Computed values

Crystal; Space group; System; Functional; Remark; Result; experiment
Al4PAs3; Amm2; +1.5% (001) biaxial strain; PBE; -; "lattice parameter a 4.077 Å; b 8.152 Å; lattice parameter c 11.19 Å; mass density 3.249 g/cm3; average nearest-neighbor distance 2.451 Å; smallest first-neighbour distance of aluminum 2.423 Å"; -
pyrite palladium diselenide; -; -; PBEsol; -; "lattice parameter a 6.155 Å; mass density 7.530 g/cm3; average nearest-neighbor distance 2.487 Å"; PdSe2 (distorted pyrite-type orthorhombic, Pbca): density = 6.77 g/cm³
InGa4As2Sb3; I-4m2; +1.6% (001) biaxial strain; PBEsol; -; "lattice parameter a 4.333 Å; lattice parameter c 29.52 Å; mass density 5.446 g/cm3; average nearest-neighbor distance 2.590 Å; smallest first-neighbour distance of gallium 2.534 Å; first-shell Ga bond distance (max.) 2.642 Å"; -
Pb2HfZrO6; R3m; -0.5% uniaxial strain along [11-20]; PBEsol; -; "lattice parameter a 5.842 Å; lattice parameter c 14.55 Å; mass density 9.068 g/cm3; average nearest-neighbor distance 2.107 Å; smallest first-neighbour distance of zirconium 2.031 Å; first-shell Zr bond distance (max.) 2.171 Å"; -
MgSn2ZnO4; P4mm; -; PBE+D3(BJ); -; "lattice parameter a 3.879 Å; lattice parameter c 7.767 Å; mass density 5.557 g/cm3; average nearest-neighbor distance 2.071 Å"; -
germanium disulfide (GeS2); P42/nmc; -; PBE+D3(BJ); -; "lattice parameter a 3.484 Å; lattice parameter c 10.82 Å; mass density 3.458 g/cm3; average nearest-neighbor distance 2.249 Å"; "a = 3.469, c = 10.975 Å (powder, Rietveld refinement); GeS2 (orthorhombic, Fdd2): density = 2.94 g/cm³ (single crystal)"
lanthanum yttrium oxide (LaYO3); P3m1; -; r2SCAN; -; "lattice parameter a 3.801 Å; lattice parameter c 5.990 Å; mass density 6.111 g/cm3; average nearest-neighbor distance 2.329 Å; smallest first-neighbour distance of yttrium 2.229 Å; first-shell Y bond distance (max.) 2.240 Å"; -
TbFeB4; Pbam; -; PBE; -; "lattice parameter a 5.901 Å; b 11.42 Å; lattice parameter c 3.390 Å"; -
SnHf2SiO8; Imm2; -; PBEsol; -; "lattice parameter a 6.542 Å; b 6.641 Å; lattice parameter c 6.170 Å; mass density 7.828 g/cm3; average nearest-neighbor distance 1.908 Å"; -
Mg2CdZn2O5; R3m; -1% uniaxial strain along [11-20]; PBE; -; "lattice parameter a 3.327 Å; lattice parameter c 41.32 Å; mass density 4.710 g/cm3; average nearest-neighbor distance 2.007 Å; smallest first-neighbour distance of cadmium 2.175 Å; first-shell Cd bond distance (max.) 2.232 Å"; -
AlB4N4P; Cm; -; rev-vdW-DF2; -; "lattice parameter a 16.41 Å; b 2.725 Å; lattice parameter c 5.074 Å; mass density 2.319 g/cm3; average nearest-neighbor distance 1.507 Å; conventional-cell β 97.35 °"; -
NaAuC2N2; R-3; +1% (0001) biaxial strain; r2SCAN; -; "lattice parameter a 6.541 Å; lattice parameter c 25.44 Å; mass density 4.312 g/cm3; average nearest-neighbor distance 1.525 Å; smallest first-neighbour distance of carbon 1.168 Å; first-shell C bond distance (max.) 1.168 Å"; -
CoNi3GeSi3; Pm; -; PBE; -; "lattice parameter a 5.262 Å; b 3.277 Å; lattice parameter c 5.776 Å; mass density 6.534 g/cm3; average nearest-neighbor distance 2.296 Å; conventional-cell β 90.12 °"; -
KLaZrTiO6; I-4; +1.5% (001) biaxial strain; r2SCAN; -; "lattice parameter a 5.706 Å; lattice parameter c 8.069 Å; mass density 5.221 g/cm3; average nearest-neighbor distance 2.116 Å; smallest first-neighbour distance of oxygen 1.957 Å; first-shell O bond distance (max.) 2.114 Å"; -
PtCoNi2Ge2Si2; Pm; -; PBEsol; -; "lattice parameter a 5.281 Å; b 3.415 Å; lattice parameter c 5.817 Å; mass density 9.068 g/cm3; average nearest-neighbor distance 2.310 Å; conventional-cell β 90.59 °"; -
RuRh; P-3m1; -; PBE; -; "lattice parameter a 2.726 Å; lattice parameter c 8.656 Å; mass density 12.16 g/cm3; average nearest-neighbor distance 2.640 Å"; -
IrPd2Au3; C2/m; -2.4% biaxial strain in the (100) plane; PBEsol; -; "lattice parameter a 9.560 Å; b 2.728 Å; lattice parameter c 7.831 Å; mass density 17.71 g/cm3; average nearest-neighbor distance 2.728 Å; smallest first-neighbour distance of gold 2.728 Å"; -
AlB3As4; Imm2; at a pressure of 1.5 GPa; r²SCAN+D3(BJ); -; "lattice parameter a 3.495 Å; b 24.48 Å; lattice parameter c 5.793 Å; mass density 4.811 g/cm3; average nearest-neighbor distance 2.074 Å; smallest first-neighbour distance of arsenic 1.898 Å"; -
InB2N3; C2/m; -; PBEsol; doubtful; "lattice parameter a 14.23 Å; lattice parameter c 8.802 Å"; -
R-phase bismuth ferrite; -; +1.2% (0001) biaxial strain; PBEsol; -; "lattice parameter a 5.612 Å; lattice parameter c 13.50 Å; mass density 8.468 g/cm3; average nearest-neighbor distance 2.017 Å; smallest first-neighbour distance of iron 1.946 Å; first-shell Fe bond distance (max.) 2.124 Å"; "unstrained BiFeO3 (R3c): density = 8.37 g/cm³; unstrained BiFeO3 (rhombohedral perovskite, R3c): a = 5.581, c = 13.876 Å (powder, calcined at 800 C, multiphase sample, XRD Rietveld)"
Hf2TiVO8; Cmm2; -; PBEsol; -; "lattice parameter a 6.617 Å; b 6.635 Å; lattice parameter c 6.108 Å; mass density 7.229 g/cm3; average nearest-neighbor distance 1.954 Å"; -
Ag2Nb3S6Te; Amm2; +1.5% biaxial strain in the (001) plane; r2SCAN; -; "lattice parameter a 8.345 Å; b 10.12 Å; lattice parameter c 5.722 Å; mass density 5.596 g/cm3; average nearest-neighbor distance 2.510 Å; smallest first-neighbour distance of silver 2.609 Å"; -
W4S5Se3; P3m1; -1.5% (0001) biaxial strain; PBE+D3(BJ); -; "lattice parameter a 3.149 Å; lattice parameter c 24.87 Å; mass density 8.807 g/cm3; average nearest-neighbor distance 2.442 Å; smallest first-neighbour distance of selenium 2.513 Å; first-shell Se bond distance (max.) 2.520 Å"; -
gamma-gallium selenide; -; +1.5% (0001) biaxial strain; PBE+D3(BJ); -; "lattice parameter a 3.836 Å; lattice parameter c 23.55 Å; mass density 4.934 g/cm3; average nearest-neighbor distance 2.476 Å; smallest first-neighbour distance of selenium 2.498 Å; first-shell Se bond distance (max.) 2.499 Å"; "unstrained GaSe (3-layer polytype, R3m): a = 3.75, c = 24 Å; unstrained GaSe (phase not stated): density = 5040 kg/m³"